First-principles data

Calculations on Hf2V3FeC2 (No. 99) with r²SCAN yield a calculated density of 9.23 g cm⁻³, an energy above the convex hull of competing phases of 104 meV atom⁻¹, a cohesive energy of 6.31 eV atom⁻¹ and a density of states at the Fermi level of 0.44 per eV per atom.
With r2SCAN+rVV10, we obtain for LaMnSbTe (No. 129) an E_f of -0.96 eV atom⁻¹.
Calculations on PdGa2Se4 (No. 87) with r2SCAN+rVV10 yield a calculated Eg^dir of 1.77 eV.
With r2SCAN+U+rVV10, we obtain for Fe2O3 (No. 12) a cell volume per atom of 10.6 Å³ per atom. In experiments on Fe2O3 (R-3c), the volume is 10.04 Å³/atom (diffraction).